DFT results

| crystal | space group | system | functional | remark | theoretical band-gap energy [eV] | observed |
|---|---|---|---|---|---|---|
| Na2PdC2 (sodium palladium carbide) | P-3m1, #164 | - | HSE12s | - | 1.50 | smallest direct gap 2.09 eV (powder, diffuse reflectance) |
| CuZnAs | P63mc | - | HSEsol | doubtful | 0.26 | - |
| Zr-Ir-Ga compound ZrIrGa5 | P4/mmm, #123 | - | HSE06 | - | 0.00 | - |
| In2Ga4AsP3BiSb | C2, #5 | - | optB88-vdW | - | 0.00 | - |
| Sr2PCl | R-3m, #166 | - | optB88-vdW | - | 1.47 | - |
| double perovskite Cs2AgInF6 | Fm-3m, #225 | - | DD-RSH-CAM | - | 7.47 | - |
| Sc3LaAl8 | P3m1 | - | HSE06 | - | 0.00 | - |
| BaScSiF | P4/nmm | - | GW (G₀W₀@r2SCAN) | - | 1.69 | - |
| K2TiH5 (potassium titanium hydride) | P4/mmm, #123 | on the lattice of K2CrH5 | HSE06 | - | 0.00 | - |
| Cd2Pb2ZnSe5 (cadmium lead zinc selenide) | R3m, #160 | on the lattice of Cd2Hg2ZnSe5 | revTPSS | - | 0.83 | - |
| Sr2AlSbO6 | I4/m, #87 | - | r2SCAN | - | 3.18 | - |
| Ta2Nb3TiC6 (tantalum niobium titanium carbide) | P3m1, #156 | - | HSEsol | - | 0.00 | - |
| HRhS2 | Pmn21 | -1% biaxial strain in the (010) plane | DD-RSH-CAM | doubtful: the k-points may have missed a band edge, or a crossing of bands | 1.59 | - |
| Co2Ni3Ag | P4/mmm | -1.5% biaxial strain in the (001) plane | MGGAC | - | 0.00 | - |
| NbPd2Pt | P4/mmm | - | revTPSS | - | 0.00 | - |
| K2TlVSe4 (potassium thallium vanadium selenide) | I-42m, #121 | - | RS-DDH | - | 2.46 | - |